## Rb2In2(Te4O10)(TeO3)2 (P-1, no. 2), geometry: r2SCAN
G0W0 from r²SCAN, plus r²SCAN's shift by spin-orbit coupling results
calculated minimum direct band gap: 5.20 eV

## α-cerium dicarbide
vdW-DF-cx results
net magnetic moment μ: 0.0 Bohr magnetons per atom

## B2 ScRu (Pm-3m, no. 221)
DFT (r2SCAN) results
atomic volume: 16 Å³ per atom
measured: volume = 16.43 Å³/atom (diffraction)

## C15 NbCr2 (Fd-3m, no. 227)
PET-OMat (a learned potential that was trained on PBE), at its own relaxed structure and not DFT's results
heat of formation: 0.0 eV atom⁻¹
measured: formation enthalpy = -5 kcal/mol, or -0.0723 eV/atom (298 K)

## alpha-diarsenic tritelluride (C2/m, no. 12)
OFR2 results
atomic volume: 29 Å³ per atom
measured: volume = 28.25 Å³/atom (diffraction)

## orthorhombic LuFeO3 (Pnma)
hybrid DFT (HSE06) results
atomic volume: 11 Å³ per atom
measured: volume = 10.94 Å³/atom (diffraction)

## cerussite (lead(II) carbonate)
MS2 results
cell parameter a: 6.122 angstrom
lattice constant b: 5.161 angstrom
unit-cell edge length c: 8.487 angstrom
measured: a = 5.19 Å (oP20, on the paper's own axes)

## orthorhombic perovskite strontium metaplumbate
r²SCAN0 results
cell parameter a: 5.929 angstrom
lattice constant b: 8.277 angstrom
unit-cell edge length c: 5.823 angstrom
measured: a = 5.964, b = 8.32, c = 5.86 Å (diffraction, on the paper's own axes)

## CuAlTe2 (I-42d)
HSEsol results
heat of formation: -0.5 eV atom⁻¹

## rocksalt yttrium monoantimonide
revPBE+D3 results
cell parameter a: 6.098 angstrom
measured: a = 6.163 Å (rock salt, powder XRD refinement)

## 1T-zirconium(IV) selenide
B3LYP results
remark: it relaxed far from the starting structure; without LO-TO splitting
highest Γ-point phonon frequency: 251 cm-1

## Heusler Ru2MnGa
DFT (PBE) results
atomic volume: 13 Å³ per atom

## USi3 (uranium trisilicide) (Pm-3m, no. 221)
B3LYP results
remark: in its own antiferromagnetic order
net magnetic moment μ: 0.0 Bohr magnetons per atom

## BaGa4Se7 (BGSe) (Pc, no. 7)
B3LYP results
calculated minimum direct band gap: 2.58 eV
measured: band gap = 2.73 eV

## Rb2ZrF6 (rubidium hexafluorozirconate) (P-3m1, no. 164)
PET-OMAD, harmonic, on a structure that the potential relaxed and DFT didn't results
remark: without LO-TO splitting
highest Γ-point phonon frequency: 563 cm-1

## hexagonal rhenium diboride
PBE+D3 results
longitudinal sound speed c_l: 7.59 km s⁻¹
shear-wave speed: 4.74 km s⁻¹
Θ_D: 743 K
measured: Debye temperature = 738 K (polycrystal, 300 K, from elastic constants, resonant ultrasound spectroscopy)